First-principles data

IrNiW$_2$ (P4/mmm) was studied in PET-OMat-S (machine-learned potential), where its mean atomic volume equals 14.3 A^3/atom.

Co$_2$PdSn$_4$ (R$\bar{3}$m) (+0.75% biaxial strain in the (0001) plane) was studied in DFT-r2SCAN, where its mean atomic volume equals 19.0 A^3/atom.

Within DFT-PBEsol, Al$_2$Ga$_2$La (I4/mmm) is found to have a mean atomic volume of 19.8 A^3/atom.

In the lab, unstrained BaNiO3 (P63/mmc) shows a volume of 13.20 Å³/atom (diffraction). Within vdW-DF-C09, 2H-BaNiO3 (P63/mmc) (-0.75% biaxial strain in the (10-10) plane) is found to have a mean atomic volume of 12.8 A^3/atom.

In experiments on Ge4O9Sr (P321), the volume is 12.60 Å³/atom (293 K, diffraction). Within DFT-PBEsol, Ge$_4$O$_9$Sr (C2) is found to have a mean atomic volume of 12.5 A^3/atom.

GeTiZn$_2$ (C2/m) was studied in DFT-PBEsol, where its mean atomic volume equals 14.4 A^3/atom.

CsSe$_4$TlY$_2$ (P$\bar{6}$m2) (-1% uniaxial strain along [0001]) was studied in DFT-PBEsol, where its mean atomic volume equals 29.3 A^3/atom.

MgScZr2C (P4/mmm) was studied in DFT (LDA), where its mean atomic volume equals 18.5 A^3/atom.

AlFeNiTi (F$\bar{4}$3m) (+1.5% biaxial strain in the (001) plane) was studied in EAM (force field), where its mean atomic volume equals 14.0 A^3/atom.

Ca$_2$N$_3$Ta (C2/c) was studied in HSEsol, where its mean atomic volume equals 15.0 A^3/atom.

Within DFT-r2SCAN, NSc$_2$ (P6$_3$mc) (+2.4% biaxial strain in the (11-20) plane) is found to have a mean atomic volume of 16.7 A^3/atom.

Within DFT-r2SCAN, Ce$_4$Ge$_3$Mn$_4$Si (I4mm) (at 15 GPa) is found to have a mean atomic volume of 16.8 A^3/atom.

CdHgSb$_4$Sn$_2$ (I$\bar{4}$) was studied in DFT-PBEsol, where its mean atomic volume equals 34.3 A^3/atom.

Ca$_2$CdCuGa$_6$ (C222) was studied in DFT-PBEsol, where its mean atomic volume equals 19.1 A^3/atom.

Within DFT-HSE06, PbSiGe2 (Pmm2) is found to have a mean atomic volume of 26.1 A^3/atom.

Sr4Au4AsP3 (Imm2) was studied in DFT-PBEsol, where its mean atomic volume equals 24.2 A^3/atom.